Compound & Symmetry & System & Theory & Remark & Incompressibility [GPa] & experiment \\
\hline
HfNi4Hg & F-43m & - & SevenNet-l3i5 (machine-learned potential) & - & 204 & - \\
CaScS2 (calcium scandium sulfide) & R-3m & - & HSE06 & - & 82 & - \\
U2Cu4P5 (uranium copper phosphide) & I4/mmm & - & PET-OMat-S (machine-learned potential) & - & 123 & - \\
TlOCl & Pmmn & - & LDA & - & 38 & - \\
UAsTe & P4/nmm & - & MACE-MPA-0 (machine-learned potential) & - & 70 & - \\
CaNiN (calcium nickel nitride) & P4/mmm & - & r²SCAN & - & 109 & - \\
Sc8TiP6 (scandium titanium phosphide) & R-3 & at 1.5 GPa & r²SCAN & - & 79 & - \\
CaRhO (calcium rhodium oxide) & P42/mmc & - & SevenNet-l3i5 (machine-learned potential) & - & 67 & - \\
intermetallic CrCo3 & Pmmm & - & r²SCAN & doubtful & 210 & - \\
LiNbRhTl & F-43m & - & PBEsol & - & 150 & - \\
Sr2IrO4 (strontium iridium oxide) & P2/m & - & PBEsol & - & 87 & Sr2IrO4 (I41/acd): bulk modulus 162 GPa (20 K, synchrotron powder XRD in a diamond anvil cell with helium) \\
Sr3Hg2P4 (strontium mercury phosphide) & C2/m & on the lattice of Sr3Zn2P4 & r²SCAN & - & 78 & - \\
GaBPAs & Pmm2 & - & PBEsol & - & 107 & - \\
Mg3RuPd2InPb2 & Amm2 & on the lattice of Mg3RuPd2InGe2 & PBEsol & - & 167 & - \\
intermetallic Ta5Re3 & P4/mmm & - & PET-OMat-S (machine-learned potential) & - & 254 & - \\
CaPdAs (calcium palladium arsenide) & P-6m2 & - & r²SCAN & - & 73 & - \\
Cs2YScO4 (cesium yttrium scandium oxide) & P-3m1 & - & PBEsol & - & 94 & - \\
RbKZnTe & F-43m & on the lattice of RbKHgTe & r²SCAN & - & 14 & - \\
intermetallic Zr2CoIn8 & P4/mmm & - & PBEsol & - & 89 & - \\
intermetallic Pt2In3 & P-3m1 & - & PET-OMat-S (machine-learned potential) & - & 101 & - \\
intermetallic MoMnCu6 & P-6m2 & - & MACE-MPA-0 (machine-learned potential) & not the ground state & 142 & - \\
intermetallic La3Al2In4 & C2/m & - & r²SCAN & - & 56 & - \\
Zr2HgSn & P4/mmm & - & PET-OMat-S (machine-learned potential) & - & 100 & - \\
Y6Ir4AgAu & I4/mmm & on the lattice of Y6Cu4AgAu & r²SCAN & - & 99 & - \\